## ordered Mg$_{0.8}$Zn$_{0.2}$Se (space group #160), at p = 1.5 GPa
DFT (r2SCAN) results
lattice constant a: 4.123 Å
lattice constant c: 50.67 Å
density: 3.722 g/cm³
mean distance to the nearest neighbour: 2.513 Å
shortest distance from Mg to its first shell of neighbours: 2.531 Å
longest distance from Mg to its first shell of neighbours: 2.555 Å

## Al$_{2}$BP$_{3}$ (space group #44)
DFT (PBEsol) results
lattice constant a: 3.584 Å
lattice constant b: 10.94 Å
lattice constant c: 5.248 Å
density: 2.546 g/cm³
mean distance to the nearest neighbour: 2.113 Å

## NiAs-type TiAs (space group P63/mmc), at 4 GPa
DFT (r2SCAN) results
lattice constant a: 3.627 Å
lattice constant c: 6.002 Å
density: 5.963 g/cm³
mean distance to the nearest neighbour: 2.576 Å
shortest distance from As to its first shell of neighbours: 2.576 Å
longest distance from As to its first shell of neighbours: 2.576 Å
experimental value: TiAs (β, NiAs type, P63/mmc) at ambient pressure: a = 3.64, c = 6.15 Å

## Ni2In3 (space group P-3m1)
DFT (r2SCAN) results
lattice constant a: 4.374 Å
lattice constant c: 5.310 Å
density: 8.718 g/cm³
mean distance to the nearest neighbour: 2.628 Å
shortest distance from Ni to its first shell of neighbours: 2.626 Å
longest distance from Ni to its first shell of neighbours: 2.938 Å
experimental value: a = 4.39 Å (experimental value quoted from a crystallographic compilation)

## Cs$_{3}$NaSe (space group #221)
hybrid DFT (HSE06) results
lattice constant a: 7.059 Å
density: 2.364 g/cm³
mean distance to the nearest neighbour: 3.822 Å

## AuAsTe$_{4}$ (space group #12)
DFT (PBEsol) results
lattice constant a: 12.60 Å
lattice constant b: 4.205 Å
lattice constant c: 7.101 Å
density: 8.305 g/cm³
mean distance to the nearest neighbour: 2.832 Å
β of the conventional cell: 123.7 °

## K$_{2}$Ca$_{2}$BiAs (space group #99), ε$_{biax}$ = +1.5% in the (001) plane
DFT (r2SCAN) results
lattice constant a: 5.320 Å
lattice constant c: 7.979 Å
density: 3.252 g/cm³
mean distance to the nearest neighbour: 3.180 Å
shortest distance from Bi to its first shell of neighbours: 3.188 Å
longest distance from Bi to its first shell of neighbours: 3.436 Å

## Na$_{2}$Ti$_{2}$O$_{5}$ (space group #12)
DFT (r2SCAN) results
lattice constant a: 11.72 Å
lattice constant b: 3.654 Å
lattice constant c: 5.737 Å
density: 3.034 g/cm³
mean distance to the nearest neighbour: 1.913 Å
β of the conventional cell: 99.07 °
experimental value: Na2Ti2O5 (orthorhombic): density 3.42 g/cm³

## HfZrZnGa (space group #22)
DFT (r2SCAN) results
lattice constant a: 6.055 Å
lattice constant b: 6.125 Å
lattice constant c: 7.826 Å
density: 9.264 g/cm³
mean distance to the nearest neighbour: 2.909 Å
mean distance from Zr to its 12 nearest neighbours: 2.955 Å

## ordered Ta$_{0.75}$Nb$_{0.25}$AsO (space group #1)
DFT (r2SCAN) results
lattice constant a: 5.517 Å
lattice constant b: 5.711 Å
lattice constant c: 6.040 Å
density: 8.856 g/cm³
mean distance to the nearest neighbour: 2.198 Å

## ordered In$_{0.2}$Al$_{0.8}$P$_{0.8}$As$_{0.2}$ (space group #160), [1-100] axis strained uniaxially by -2%
DFT (r2SCAN) results
lattice constant a: 3.908 Å
lattice constant c: 48.73 Å
density: 3.216 g/cm³
mean distance to the nearest neighbour: 2.387 Å
shortest distance from In to its first shell of neighbours: 2.481 Å
longest distance from In to its first shell of neighbours: 2.551 Å

## ordered W$_{0.25}$Mo$_{0.75}$Se$_{2}$ (space group #187)
r2SCAN+D3(BJ) results
lattice constant a: 3.300 Å
lattice constant c: 26.06 Å
density: 7.455 g/cm³
mean distance to the nearest neighbour: 2.526 Å